Simulation summary

When tetragonal LiMg2AlS4 [I-4, tetragonal] (temperature: 300) is calculated with HSE06 hybrid DFT, the lattice thermal conductivity along the c axis at 300 K (BTE, HSE06) is 15.71 W m-1 K-1. We ran Boltzmann equation in PET-MAD, on a structure that the potential relaxed and DFT didn't on cubic ThPtSn [F-43m, cubic] (temperature: 300) and found that its direction-averaged lattice thermal conductivity at 300 K from the phonon BTE with a machine-learning interatomic potential is 3.34 W m-1 K-1, its lattice contribution to the thermal conductivity at 300 K, maximum over all directions (Boltzmann transport, machine-learnt potential) is 3.34 W m-1 K-1, its lowest directional lattice thermal conductivity at 300 K from the Boltzmann transport equation with a machine-learning interatomic potential is 3.34 W m-1 K-1, its anisotropy factor κ_lat(max)/κ_lat(min) at T = 300 K from the BTE with MLIP force constants is 1.00, its directionally averaged lattice thermal conductivity κ_L of the isotopically pure crystal at 300 K from the phonon BTE with an ML potential is 3.38 W m-1 K-1 and its mean relative phonon linewidth at 300 K (BTE, machine-learning potential) is 1.30 %. We ran rev-vdW-DF2 on trigonal PtBi2 [P31m, trigonal] and found that its E_form is -0.2 eV atom⁻¹. When zinc-blende ZnS [F-43m] (temperature: 300) is calculated with HSE06 hybrid DFT, the lattice thermal conductivity along the c axis at 300 K (BTE, HSE06) is 35.39 W m-1 K-1. As measured, it has a thermal conductivity of 26.6 W/(m K) (sphalerite, single crystal, 273 K). We ran r2SCAN+rVV10 on trigonal WB2S4 [P-3m1, trigonal] and found that its magnetic moment per atom is 0.0 μB/atom. When chalcopyrite CuGaS2 (bands: hse06, direction: fastest, kelvin: 300, field: 100, length: 50) is calculated with ensemble Monte Carlo (on r2SCAN's valleys corrected by HSE06), the electron v_avg from x = 0 to 50 nm under an applied field of 100 kV/cm is 2.68 10⁷ cm/s and the MC-simulated electron mobility μ_n along the applied field is 1100 cm² V⁻¹ s⁻¹. We ran r2SCAN meta-GGA on a cubic Sc3GeB(310) slab [Pm-3m, cubic] and found that its surface energy is 1.6 J/m². We ran r2SCAN meta-GGA on tetragonal Sr4Al6WO16 [I-4, tetragonal] and found that its shear modulus μ is 44 GPa and its Young's modulus of elasticity is 111 GPa. We ran r2SCAN meta-GGA on cubic Ti6Ni17Si7 [Fm-3m, cubic] and found that its signed spin polarisation of the current (majority +, minority −) is 0.00 %, its lowest Drude plasma frequency in any crystal direction is 1.84 eV, its free-carrier plasma frequency along the direction where it is highest is 1.84 eV, its ρλ product is 28.6 10⁻¹⁶ Ω m², its ρλ figure of merit along the optimum axis is 28.6 10⁻¹⁶ Ω m² and its highest ρλ among the transport axes is 28.6 10⁻¹⁶ Ω m². When orthorhombic YAlSi2 [Cmcm, orthorhombic] is calculated with r2SCAN+rVV10, the magnetic moment per atom is 0.0 μB/atom. When CrMoN4 [Pmmn] is calculated with r2SCAN meta-GGA, the E_form is -0.3 eV atom⁻¹. When rutile HfO2 is calculated with HSE06 hybrid DFT, the E_form is -3.6 eV atom⁻¹. In the lab, HfO2 (phase not stated) shows a formation enthalpy of -273.6 kcal/mol, or -3.955 eV/atom (298.15 K, combustion calorimetry). We ran DFT (PBEsol) on Be7B [Fm-3m] and found that its V/N is 8 A^3/atom. When tetragonal Mg3As2 [P42/nmc, tetragonal] is calculated with TASK, the calculated band gap is 2.4 eV. In the lab, Mg3As2 (cubic, Ia-3) shows a band gap of 2.6 eV. When tetragonal MgAl2SiP4 [I-42m, tetragonal] (temperature: 300) is calculated with Boltzmann equation in r2SCAN+rVV10, the direction-averaged lattice thermal conductivity κ_L at 300 K from dispersion-corrected r2SCAN is 43.5 W m-1 K-1, the lattice contribution to the thermal conductivity along the least conducting axis at 300 K, calculated by solving the BTE with the r²SCAN functional is 43.06 W m-1 K-1, the ratio of maximum to minimum directional lattice thermal conductivity at 300 K from the Boltzmann transport equation with the r2SCAN functional is 1.02, the mean relative phonon linewidth at 300 K (BTE, r2SCAN) is 0.40 % and the relative coherence contribution to the lattice thermal conductivity at 300 K (BTE, r2SCAN) is 0.37 %. We ran r2SCAN meta-GGA on rhombohedral SrSi(BO3)2 [R-3, rhombohedral] and found that its electronic dielectric constant is 2.92, its lowest Γ-point optical vibrational wavenumber is 140 cm-1 and its maximum zone-center phonon frequency with LO-TO splitting is 1432 cm-1. When orthorhombic ScSbTe3 [Fddd, orthorhombic] is calculated with r2SCAN+rVV10, the calculated band gap is 0.4 eV. When rhombohedral Zn4In3AlP4Te4 [R3m, rhombohedral] is calculated with r2SCAN meta-GGA, the magnetic moment per atom is 0.0 μB/atom. We ran a Pourbaix diagram (r2SCAN, with tabulated energies of ions and oxides) on Mg2Zn [Pnnm] (pH: 7) and found that its aqueous decomposition free energy ΔG_pbx at 1.23 V and pH 7 is 5.64 eV atom⁻¹, its fraction of non-O, non-H atoms dissolved or released as gas at pH 7 and 1.23 V is 100 % and its volume ratio of oxygen-containing solid products to the parent phase at pH 7 and 1.23 V is 0.0. When tetragonal Co7Ni8Ga [P4/mmm, tetragonal] is calculated with phonons alone in PBEsol, with the spins held in order, at 300 K, the mean free path of conduction electrons at 300 K limited by lattice vibrations alone is 39.0 nm and the intrinsic (phonon-limited) resistivity ρ at 300 K is 5.62 micro-ohm cm. When monoclinic Sr2SiO4 (temperature: 300) is calculated with HSE06 hybrid DFT, the lattice thermal conductivity along the c axis at 300 K (BTE, HSE06) is 1.46 W m-1 K-1. When monoclinic Co3Se4 is calculated with r2SCAN+rVV10, the V/N is 17 A^3/atom. As measured, it has a volume of 16.29 Å³/atom (diffraction). We ran G0W0@r2SCAN on trigonal LiCa5Mg9P9S [P3m1, trigonal] (gap: G0W0, wavelength: 589, thickness: 500) and found that its calculated G₀W₀ quasiparticle gap to which the spectrum is aligned is 1.81 eV and its quasi-particle gap from single-shot GW is 1.81 eV. We ran r2SCAN meta-GGA on monoclinic Mo2O [C2/m, monoclinic] and found that its magnetic moment per atom is 0.0 μB/atom.